DFT results

compound  symmetry  case  theory  remark  result  experimental value
GeSe  No. 194  -  MACE-MPA-0 (machine-learned potential)  -  volume 23.2 Å³/atom  GeSe (Pnma): volume 22.91 Å³/atom (diffraction)
PdTeO₃  No. 11  +2% biaxial strain in the (001) plane, other dimensions held  r²SCAN+rVV10  -  median energy of the optical transitions 5.358 eV; energy relative to the unstrained cell 2.530 meV/atom; mean in-plane stress, positive in tension 1.601 GPa  -
SrNi₂SiGe  No. 107  -  hybrid DFT (HSE06)  -  lowest optical phonon at the zone centre (negative if imaginary) 71.52 cm⁻¹  -
Ga₇AlTe₂Se₆  No. 156  at 6 GPa  r²SCAN0  -  computed smallest direct gap 2.640 eV  -
MnRhCoAl  No. 111  -  DFT (r2SCAN)  -  bulk modulus 168 GPa  -
BaGeTeO₆  No. 188  -  SevenNet-l3i5 (machine-learned potential)  -  elastic constant C44 29.61 GPa; Poisson's ratio (Hill average) 0.299; longitudinal speed of sound in a polycrystal 5.265 km/s; transverse speed of sound in a polycrystal 2.818 km/s; elastic Debye temperature 378.0 K  -
Pt₄NiCu₅  No. 123  -  DFT (LDA)  -  density of states within about 0.2 eV of the Fermi level 1.067 states/eV per atom; spin polarisation near the Fermi level -18.18 %; largest spin moment on one atom 0.279 μB  -
Tl₂VSCl₅  No. 107  +1% biaxial strain in the (001) plane  HSE12  -  computed smallest direct gap 2.525 eV  -
Hf₂Ni₂Au  No. 127  -  DFT-PBEsol  -  formation energy -0.60 eV/atom  -
2H-TaTe₂  No. 194  -  optB88-vdW  -  volume 28.0 Å³/atom  TaTe2 (C2/m): volume 26.32 Å³/atom (diffraction)
Cs₃Rb₂AuSbP  No. 160  -  hybrid DFT (HSE06)  -  density 4.722 g/cm³; mean distance to the nearest neighbour 3.223 Å; lattice constant a 6.249 Å; lattice constant c 28.68 Å; mean distance from the P site to its first shell of neighbours 2.358 Å  -
TiFeN  No. 129  spins up-up-down-down  DFT (r2SCAN)  doubtful  energy relative to the parallel start 303.1 meV per Fe atom  -
W₈Re  No. 139  -  PET-OMat-S (machine-learned potential)  -  lowest optical phonon at the zone centre (negative if imaginary) 109.5 cm⁻¹  -
NbCo₃  No. 139  at 4.5 GPa  PBEsol+DMFT  -  largest lasting moment of a d shell in the paramagnet 0.414 μB; largest instantaneous moment of a d shell 1.724 μB; mass enhancement of the quasiparticles 1.621  -
Cd₂Hg₄S₃Se₃  No. 156  +3.6% biaxial strain in the (0001) plane  DFT (r2SCAN)  -  energy relative to the unstrained cell 18.51 meV/atom; mean in-plane stress, positive in tension 2.960 GPa  -
Zr₃O  No. 182  at 10 GPa  DFT-PBEsol  -  density of states within about 0.2 eV of the Fermi level 0.633 states/eV per atom  -
Pb₂Ge₃Se₅  No. 166  -  hybrid DFT (HSE06)  -  computed smallest direct gap 0.375 eV  -
CdAuF₅  No. 2  -  PET-OMat-S+D3(BJ) (machine-learned potential)  -  volume 16.6 Å³/atom  -
RuAl₂  No. 139  +2% uniaxial strain along [110], other dimensions held  DFT (r2SCAN)  -  mean distance to the nearest neighbour 2.585 Å; shortest distance from Ru to its first shell of neighbours 2.585 Å; longest distance from Ru to its first shell of neighbours 3.153 Å  -
W₂TiMoS₈  No. 25  -  r²SCAN+rVV10  -  density 5.803 g/cm³; mean distance to the nearest neighbour 2.405 Å; lattice constant a 3.200 Å; lattice constant b 12.29 Å; lattice constant c 5.590 Å; mean distance from the S site to its 3 nearest neighbours 2.413 Å  -
MgLi₂SiS₄  No. 121  -  WC  -  computed band gap 3.11 eV  -
Y3AgPd2Si2Ge  Amm2  +1% uniaxial strain along [100]  SevenNet-0 (machine-learned potential)  -  energy relative to the unstrained cell 0.529 meV/atom; uniaxial stress, positive in tension 0.873 GPa  -
In₅GaP₃Sb₃  No. 156  -  SevenNet-0 (machine-learned potential)  -  formation energy -0.14 eV/atom  -
L12 TiCo₃  No. 221  -1.5% biaxial strain in the (110) plane  DFT-PBEsol  -  net magnetic moment 0.13 μB/atom  -